Calculated properties

Q: What does r²SCAN give for CuAs$_{3}$O$_{8}$ (C2/m, no. 12)?
A: The formation energy is -1.08 eV per atom.

Q: What does GGA-PBEsol give for ordered NbRh$_{2}$Zn$_{0.5}$Hg$_{0.5}$ (Cmmm, no. 65)?
A: The longitudinal speed of sound in a polycrystal is 5.348 km/s, the transverse speed of sound in a polycrystal is 2.654 km/s and the elastic Debye temperature is 359.5 K.

Task: estimate the HSE result for anti-NiAs-type niobium mononitride (+0.75% uniaxial strain parallel to [1$\bar{1}$00]).
Answer: calculated band gap 0.00 eV
Experiment gives unstrained NbN (Fm-3m) a band gap of 0 eV (a metal, no gap).

Q: What does HSE give for Al2SSe2 (Cc) (+2% biaxial strain in the (010) plane, other dimensions held)?
A: The calculated smallest direct gap is 3.430 eV.

Task: estimate the r²SCAN result for bismuth oxytelluride (Bi$_{2}$O$_{2}$Te) (I4/mmm, no. 139).
Answer: lattice constant a 3.989 Å, lattice constant c 12.79 Å, density 9.425 g/cm³, mean distance to the nearest neighbour 2.561 Å, shortest distance from O to its first shell of neighbours 2.341 Å and longest distance from O to its first shell of neighbours 2.341 Å
In experiments on Bi2O2Te (I4/mmm), a = 3.98, c = 12.7 Å (tetragonal layered).

Task: estimate the GFN1-xTB (tight binding) result for tetragonal cuprous mercuric iodide (-3% uniaxial strain parallel to [001]).
Answer: lowest optical phonon at the zone centre (negative if imaginary) 55.38 cm⁻¹

Task: estimate the r2SCAN+D3(BJ) result for ZrTeS$_{4}$ (P2/m, no. 10) (applied [100]–[010] shear of +1.8%).
Answer: lowest optical phonon at the zone centre (negative if imaginary) 25.99 cm⁻¹

Task: estimate the AM05 result for ordered ZnS$_{0.25}$Te$_{0.75}$ (I$\bar{4}$2m, no. 121).
Answer: volume 25.7 Å³ per atom

Q: What does r²SCAN give for Y$_{2}$Hf$_{2}$RuIr$_{3}$ (I4mm, no. 107)?
A: The density of states within about 0.4 eV of the Fermi level is 0.429 states/eV per atom, the highest zone-centre vibration of the computed cell is 208.8 cm⁻¹ and the energy of mixing from YHfIr2 and YHfRu2 in the P4/mmm structure is -22.39 meV/atom.

Q: What does HSE give for ScIn$_{2}$N$_{3}$ (P$\bar{3}$m1, no. 164) ((0001) plane strained biaxially by -0.75%)?
A: The calculated smallest direct gap is 2.260 eV.

Q: What does r²SCAN give for ceria (cerium(IV) oxide) (Fm$\bar{3}$m, no. 225) (+1.5% uniaxial strain parallel to [001])?
A: The lowest optical phonon at the zone centre (negative if imaginary) is 263.2 cm⁻¹, the mean lattice thermal conductivity at 300 K is 12.90 W/(m K), the lattice thermal conductivity across the c axis at 300 K is 12.92 W/(m K), the lattice thermal conductivity along the c axis at 300 K is 12.85 W/(m K) and the mean lattice thermal conductivity at 300 K with a single isotope of each element is 12.92 W/(m K).
Experiment gives unstrained CeO2 (Fm-3m) a thermal conductivity of 12.1 W/(m K) (typical insulator ceramic) and a thermal conductivity of 11.5 W/(m K) (ceramic, 310.9 K, bulk density 6.20 g/cm3).

Task: estimate the optB86b-vdW+U result for ordered Zn$_{0.5}$Hg$_{0.5}$Te (P3m1, no. 156).
Answer: calculated band gap 0.00 eV